How well do first-principles methods describe C7H6N2O8 (C2)?

Volume. Calculations give 9.624 Å³/atom with r2SCAN+D3(BJ), 9.729 Å³/atom with rVV10 and 9.44 Å³/atom with r2SCAN+rVV10. Experiment gives 10.34 Å³/atom (293 K, diffraction).